[DFT (PBEsol)] ordered AlP0.25As0.5Sb0.25 (Pmm2), +3% biaxial strain in the (001) plane: calculated E_g (direct) = 0.740 eV
[PBE+D3(BJ)] 1T-HfSe2, -1.5% uniaxial strain along [11-20], other dimensions held (remark: doubtful: the gap is so narrow that the bands may be crossed or inverted): calculated E_g (direct) = 1.148 eV [experiment: unstrained HfSe2 (1T, P-3m1): smallest direct gap = 2.02 eV (reflectivity)]
[GW (G0W0@PBE)] Sc2InN3 (P-3m1): calculated E_g (direct) = 3.126 eV
[SCAN] Pb3ZrSn2O9 (Amm2): calculated E_g (direct) = 3.278 eV
[PW91] lithium copper bromide Li2CuBr3 (P-3m1): calculated E_g (direct) = 2.147 eV
[BLYP+D3] ordered AlIn0.5Ga0.5O3 (R3), at 6 GPa: calculated E_g (direct) = 3.268 eV
[DFT (PBE)] ordered AgTa0.5Nb0.5O3 (R3): calculated E_g (direct) = 2.094 eV
[GW (G0W0@PBE)] cubic CdF2, -1% biaxial strain in the (111) plane: calculated E_g (direct) = 6.116 eV [experiment: unstrained CdF2 (Fm-3m): smallest direct gap = 8.4 eV]
[HSE06@PBE] SiC (P63mc), +1.6% biaxial strain in the (0001) plane: calculated E_g (direct) = 4.099 eV [experiment: unstrained SiC (3C, F-43m): smallest direct gap = 6.0 eV (298 K)]
[PBE0@PBE] cadmium tin oxide CdSn2O5 (Cmcm): calculated E_g (direct) = 2.634 eV
[GW (G0W0@PBE)] quartz (SiO2) (P3221), at 6 GPa: calculated E_g (direct) = 9.409 eV [experiment: SiO2 (P42/mnm) at ambient pressure: optical gap = 8.75 eV (single crystal, 290 K, optical absorption threshold)]
[HSEsol] rutile TiO2 (P42/mnm): calculated E_g (direct) = 3.355 eV [experiment: smallest direct gap = 3.2 eV (rutile)]
[LAK] ordered Sc0.6Al0.4N (Immm): calculated E_g (direct) = 1.690 eV
[PBE0@PBE] Pb2SbBr (P3m1), +0.75% biaxial strain in the (0001) plane: calculated E_g (direct) = 1.311 eV
[HSE06@PBE] ordered Mg0.5Cd0.25Zn0.25O (Pm): calculated E_g (direct) = 2.737 eV
[HSE06@PBE] ZrGeTe4 (Cmc21), +0.75% shear strain between [100] and [001]: calculated E_g (direct) = 0.788 eV